Calculated properties

Experimentally, Ga2O3 (R-3c) has an electronic permittivity of 3.69 (α, corundum). Experimentally, Ga2O3 (R-3c) has a refractive index of 2.01 (film, 269 nm, at 633 nm, spectroscopic ellipsometry). PBEsol predicts that corundum-type Ga2O3 has a direction-averaged optical dielectric constant of 4.373, a static refractive index n(0) averaged over directions of 2.091 and a birefringence Δn (n_e − n_o) of -0.030.
PBEsol gives Mn substituting for Ni in L12 NiPt3 (Pm-3m) (1 in 8) an electronic density of states near the Fermi level (within about 0.4 eV) of 1.396 states/eV per atom, a spin polarization P close to the Fermi level of -20.76 % and a maximum spin magnetic moment on a single atom of 3.506 μB.
PBE predicts that a neutral missing Ti atom in ordered Zr0.5Ti0.5O2 (I-4m2) (30-site supercell, all Δμ = 0 relative to the elemental phases) has a defect formation enthalpy ΔH_f of 14.90 eV.
PBEsol gives AlGaSc (Imma) a volume of 17.2 Å³/atom.
HSEsol predicts that a (11-20)-cut slab of Bi (thickness ≈ 12 Å, Sn substituted for the outermost Bi) has a theoretical bandgap energy of 0.00 eV.
PBEsol predicts that Na on the Hf site in C15 HfW2 (Fd-3m) (on 1 of 8 sublattice sites) has a lattice constant a of 7.544 angstrom, an average of the 16 shortest interatomic distances from the doping site of 3.173 angstrom and a relative change in mean atomic volume of 0.102 %.
PBEsol gives P on the C site (next to 4 Hf and 2 Ta) in C3HfTa2 (I4/mmm) (on 1 of 15 sublattice sites) a lattice constant a of 3.205 angstrom, a cell parameter along the c axis of 13.59 angstrom, an average of the 6 shortest interatomic distances from the doping site of 2.398 angstrom and a relative change in mean atomic volume of 2.881 %.
SevenNet-0 (machine-learned potential) gives Ni on the Ag site in AgCCd2Cl (Pm) (on 1 of 6 sublattice sites) (remark: doubtful) a ΔE_sub of -0.37 eV.
LDA gives ordered Sr0.5Ca0.5Te (P4/mmm) (remark: doubtful: it includes the strain energy of another functional's geometry) a ΔE_f of -1.69 eV/atom.
GFN1-xTB (tight binding) predicts that a neutral Mo vacancy (site 1 of 2) in NbMo3S8 (P-6m2) (36-atom cell) (remark: doubtful: it relaxed to a cell whose proportions differ from the given one's by over 8%) has an electronic density of states near the Fermi level (within about 0.4 eV) of 0.462 states/eV per atom.
BLYP+D3 predicts that 2H-CSi(11-20) surface (P63mc) (film thickness: 4.6 Å, termination: H) has an electron affinity (EA) of 1.40 eV.
PBEsol predicts that AlGaO3 (Pm) has a ΔE_f of -2.46 eV/atom.